* Cd3SnSSe3 (Cm): GGA-PBEsol density 6.658 g/cm³, mean distance to the nearest neighbour 2.774 Å, lattice constant a 13.23 Å, lattice constant b 4.011 Å, lattice constant c 6.921 Å, β of the conventional cell 100.2 °
* Ba3SrFe2Se9 (P3m1): GGA-PBEsol (remark: not the ground state) density 5.260 g/cm³, mean distance to the nearest neighbour 2.632 Å, lattice constant a 6.633 Å, lattice constant c 10.95 Å, mean distance from the Se site to its first shell of neighbours 2.488 Å
* BeHg2SeTe2 (Imm2): HSE density 7.274 g/cm³, mean distance to the nearest neighbour 2.500 Å, lattice constant a 4.245 Å, lattice constant b 12.98 Å, lattice constant c 6.166 Å, mean distance from the Hg site to its 4 nearest neighbours 2.779 Å
* cubic magnesium tin nitride (MgSn3N4) (Pm-3m): r²SCAN density 7.110 g/cm³, mean distance to the nearest neighbour 2.336 Å, lattice constant a 4.671 Å, mean distance from the Sn site to its 6 nearest neighbours 2.336 Å
* orthorhombic Co-Pt-Pd compound Co2PtPd (Pmmm): GGA-PBEsol density 13.60 g/cm³, mean distance to the nearest neighbour 2.614 Å, lattice constant a 2.642 Å, lattice constant b 3.667 Å, lattice constant c 5.285 Å, mean distance from the Pd site to its 12 nearest neighbours 2.630 Å
* tetragonal indium rhodium cobalt carbide (InRhCo2C) (P4/mmm): GGA-PBEsol density 9.847 g/cm³, mean distance to the nearest neighbour 2.085 Å, lattice constant a 3.807 Å, lattice constant c 4.045 Å, mean distance from the In site to its 12 nearest neighbours 2.749 Å
* trigonal LaNiO6Br (P312): HSE (remark: not the ground state; doubtful: two programs disagree under PBEsol) density 5.483 g/cm³, mean distance to the nearest neighbour 1.873 Å, lattice constant c 5.084 Å, mean distance from the Br site to its 6 nearest neighbours 1.771 Å
* cubic lithium superoxide (Fm-3m): r²SCAN density 2.713 g/cm³, mean distance to the nearest neighbour 1.978 Å, lattice constant a 4.568 Å, shortest distance from Li to another atom 1.978 Å; vs experimental value: a = 4.689 Å (diffraction)